Compound & Symmetry & Case & experiment & Method & Remark & Volume [Å³ per atom] \\
\hline
Be2C & Fm-3m & - & volume 6.77 Å³/atom (diffraction) & r2SCAN-L & - & 6.7 \\
Cs3Sb2Br9 & P-3m1 & - & volume 37.80 Å³/atom (diffraction) & HSE06+D3 & - & 36.1 \\
Pr$_3$Ga$_3$Ge$_2$O$_{10}$S$_3$ & P$\bar{6}$2c & - & - & r2SCANh & - & 15.5 \\
hexagonal Na3Sb & P63/mmc & - & volume 29.48 Å³/atom (diffraction) & r2SCAN+D4 & - & 28.9 \\
Tl-2212 (Tl-2212) & - & - & volume 14.52 Å³/atom (diffraction) & GGA-PBEsol & - & 14.4 \\
K$_2$EuSiSe$_5$ & P2$_1$/c & - & volume 28.44 Å³/atom (171 K, diffraction) & AM05 & - & 28.2 \\
CdI2-type magnesium iodide & P$\bar{3}$m1 & - & volume 34.18 Å³/atom (150 K, diffraction) & HSE & - & 38.3 \\
312 MAX phase Ti$_3$GeC$_2$ & - & - & - & BLYP & - & 12.9 \\
tetraberyllium boride (Be$_4$B) & P4/nmm & - & volume 8.00 Å³/atom (diffraction) & B3LYP & - & 7.8 \\
brannerite-type MgV2O6 & C2/m & - & volume 11.28 Å³/atom (diffraction) & LAK & - & 11.6 \\
tetragonal spinel lithium zinc niobate & - & - & volume 11.07 Å³/atom (293 K, diffraction) & r²SCAN & - & 11.0 \\
eta-AuSn$_4$ & Ccce & - & AuSn4 (Aea2): volume 24.84 Å³/atom (diffraction) & optB88-vdW & - & 26.4 \\
Li2WO3(TeO3) & P21/c & - & volume 12.21 Å³/atom (293 K, diffraction) & revPBE & - & 13.3 \\
B2 PdIn & - & - & - & HSE & - & 17.5 \\
BaCuSeF & P4/nmm & - & - & optB88-vdW & - & 20.6 \\
NaSc(SeO3)2 & Pnma & - & volume 14.24 Å³/atom (298 K, diffraction) & rVV10 & - & 14.6 \\
cotunnite-type PbBr2 & Pnma & - & volume 30.32 Å³/atom (diffraction) & r2SCAN+D4 & - & 30.8 \\
B19 TiPt & Pmma & - & TiPt (Pm-3m): volume 16.26 Å³/atom (diffraction) & r2SCAN+D4 & - & 15.4 \\
Sn4As3 & R-3m & - & volume 24.76 Å³/atom (diffraction) & BLYP & - & 29.2 \\
antifluorite sodium sulfide & - & - & volume 23.39 Å³/atom (diffraction) & MS2 & - & 22.7 \\
Y-124 (Y-124) & - & - & volume 13.42 Å³/atom (11 K, diffraction) & vdW-DF-cx & - & 13.3 \\
chromium germanide Cr$_5$Ge$_3$ & I4/mcm & - & - & GGA-PBE & - & 13.0 \\
tantalum germanide Ta$_5$Ge$_3$ & I4/mcm & - & - & r2SCAN+D3 & - & 16.3 \\
intermetallic Nb$_5$Ga$_3$ & I4/mcm & - & volume 16.78 Å³/atom (diffraction) & HSE & - & 16.7 \\
lanthanum copper manganese sulfide La$_4$Cu$_6$MnS$_{10}$ & P$\bar{1}$ & - & volume 19.36 Å³/atom (diffraction) & rev-vdW-DF2 & - & 19.1 \\
tetragonal scheelite BiVO4 & I41/a & - & BiVO4 (Pbcn): volume 13.51 Å³/atom (diffraction) & rVV10 & - & 13.2 \\
orthorhombic platinum silicide & - & - & volume 14.79 Å³/atom (diffraction) & r²SCAN & - & 15.1 \\
Cs2ZnGe3Te8 & P212121 & - & volume 35.86 Å³/atom (293 K, diffraction) & revPBE+D3 & - & 34.6 \\
hexagonal perovskite Ba$_5$Nb$_4$O$_{15}$ & - & - & volume 14.28 Å³/atom (298 K, diffraction) & r2SCAN0 & - & 14.2 \\
altaite (lead telluride) & - & lattice parameters and atomic positions from r2SCAN+rVV10 & volume 33.60 Å³/atom (diffraction) & AFQMC & in a supercell of 8 atoms, carried to the infinite crystal by the RPA & 33.7 \\
Sm2Ti2O5S2 & I4/mmm & - & volume 15.22 Å³/atom (diffraction) & vdW-DF-cx & - & 15.1 \\
monoclinic lanthanum vanadate & - & - & volume 13.91 Å³/atom (diffraction) & r2SCAN+rVV10 & - & 13.8 \\